DFT results

MACE-MPA-0 (machine-learned potential) predicts that AgCuAl (P3m1) has a shear modulus (Hill average) of 33.99 GPa, a Young's modulus (Hill average) of 90.98 GPa, an elastic constant C11 of 135.3 GPa, an elastic constant C12 of 71.78 GPa, an elastic constant C13 of 63.12 GPa and an elastic constant C33 of 182.4 GPa.

MACE-MPA-0 (machine-learned potential) gives Ga5PAs4 (R3m) a shear modulus (Hill average) of 36.45 GPa, a Young's modulus (Hill average) of 92.95 GPa, an elastic constant C11 of 124.7 GPa, an elastic constant C12 of 44.95 GPa, an elastic constant C13 of 36.89 GPa and an elastic constant C33 of 132.8 GPa.

PET-OMat-S+D3(BJ) (machine-learned potential) gives HfSn2S6 (C2/m) a shear modulus (Hill average) of 23.37 GPa, a Young's modulus (Hill average) of 58.55 GPa and a Poisson's ratio (Hill average) of 0.253.

AM05 predicts that diamond cubic Si (Fd-3m) has a shear modulus (Hill average) of 62.16 GPa, a Young's modulus (Hill average) of 152.5 GPa, an elastic constant C11 of 156.4 GPa, an elastic constant C12 of 61.10 GPa, an elastic constant C44 of 74.26 GPa and a Poisson's ratio (Hill average) of 0.226. In the lab, it shows a shear modulus of 67 GPa (diamond, 298 K, in the (111) plane), a Young's modulus of 169 GPa (along cantilever length), a C11 of 166 GPa (diamond, ultrasonic wave propagation), a C12 of 65.2 GPa (single crystal, 300 K), a C44 of 79.2 GPa (diamond, single crystal) and a Poisson's ratio of 0.28 (298 K).

r²SCAN predicts that cubic YSc$_3$Pt$_4$Bi$_4$ (No. 215) has a shear modulus (Hill average) of 47.40 GPa, a Young's modulus (Hill average) of 123.8 GPa, a highest zone-centre vibration of the computed cell of 218.5 cm⁻¹, an energy of mixing from YPtBi and ScPtBi in the F-43m structure of 8.147 meV/atom, a Poisson's ratio (Hill average) of 0.305 and a longitudinal speed of sound in a polycrystal of 3.940 km/s.

MACE-MPA-0 (machine-learned potential) predicts that MgCd3Zn2O6 (Cm) has a shear modulus (Hill average) of 41.59 GPa, a Young's modulus (Hill average) of 111.7 GPa, a highest zone-centre vibration of the computed cell of 468.8 cm⁻¹, an energy of mixing from Mg2ZnO3 and Cd2ZnO3 in the C2/m structure of 34.02 meV/atom, a Poisson's ratio (Hill average) of 0.343 and a longitudinal speed of sound in a polycrystal of 5.057 km/s.

PET-OMat-S (machine-learned potential) gives monoclinic Ge$_5$Si$_2$C$_5$ (No. 6) a shear modulus (Hill average) of 99.55 GPa, a Young's modulus (Hill average) of 240.7 GPa, a Poisson's ratio (Hill average) of 0.209, a Vickers hardness (empirical estimate) of 15.03 GPa, a longitudinal speed of sound in a polycrystal of 7.399 km/s and a transverse speed of sound in a polycrystal of 4.488 km/s.

PET-OMat-S (machine-learned potential) predicts that tetragonal HfGeSi$_4$N$_8$ (No. 82) has a shear modulus (Hill average) of 88.48 GPa, a Young's modulus (Hill average) of 232.8 GPa, a highest zone-centre vibration of the computed cell of 907.3 cm⁻¹, a Poisson's ratio (Hill average) of 0.316, a longitudinal speed of sound in a polycrystal of 7.992 km/s and a transverse speed of sound in a polycrystal of 4.147 km/s.

SevenNet-l3i5 (machine-learned potential) gives triclinic Ge$_2$TiSiN$_4$O$_2$ (No. 1) a shear modulus (Hill average) of 50.04 GPa, a Young's modulus (Hill average) of 125.9 GPa and a Poisson's ratio (Hill average) of 0.258.

EAM (force field) gives tetragonal MoW$_3$Pt$_6$Au$_6$ (No. 107) a shear modulus (Hill average) of 29.34 GPa, a Young's modulus (Hill average) of 83.59 GPa and a highest zone-centre vibration of the computed cell of 153.7 cm⁻¹.

PET-OMat-S (machine-learned potential) gives monoclinic Ni$_3$Ga$_2$Sn$_2$ (No. 12) a shear modulus (Hill average) of 41.42 GPa, a Young's modulus (Hill average) of 107.8 GPa, a Poisson's ratio (Hill average) of 0.301, a longitudinal speed of sound in a polycrystal of 4.294 km/s, a transverse speed of sound in a polycrystal of 2.290 km/s and an elastic Debye temperature of 298.5 K.

PET-OMat-S+D3(BJ) (machine-learned potential) gives rhombohedral Cs$_4$HfZrBr$_{12}$ (No. 166) a shear modulus (Hill average) of 5.86 GPa, a Young's modulus (Hill average) of 15.40 GPa, an elastic constant C11 of 22.65 GPa, an elastic constant C12 of 9.93 GPa, an elastic constant C13 of 8.76 GPa and an elastic constant C33 of 24.06 GPa.